DFT results

At the PBEsol level, LuBa2Cu3O6 (P4/mmm, tetragonal) (-2.4% biaxial strain in the (001) plane) shows a volume per atom of 14 Å3/atom. In experiments on unstrained LuBa2Cu3O6 (P4/mmm), the volume is 14.55 Å³/atom (diffraction).

According to PET-MAD-S 1.6 (machine-learned potential), InGaSbBi (R3m, rhombohedral) (+1.5% biaxial strain in the (10-10) plane) has a volume per atom of 34 Å3/atom.

At the PBE+U level, Gd2Ru3Ge5 (Ibam, orthorhombic) shows a volume per atom of 18 Å3/atom.

According to r2SCAN, löllingite-type ruthenium diarsenide has a volume per atom of 17 Å3/atom. In the lab, it shows a volume of 16.61 Å³/atom (diffraction).

According to PET-MAD-S 1.6 (machine-learned potential), KInHf2O6 (P4/mmm) has a volume per atom of 14 Å3/atom.

At the LDA level, KAgBr2 (P-3m1, trigonal) (+0.75% biaxial strain in the (0001) plane) shows a volume per atom of 27 Å3/atom.

At the PBE+D3(BJ) level, GeSSe (P3m1, trigonal) shows a volume per atom of 21 Å3/atom.

At the non-SCC DFTB (tight binding) level, carborundum (P63/mmc, hexagonal) shows a volume per atom of 12 Å3/atom. In experiments on SiC (R3m), the volume is 10.35 Å³/atom (diffraction).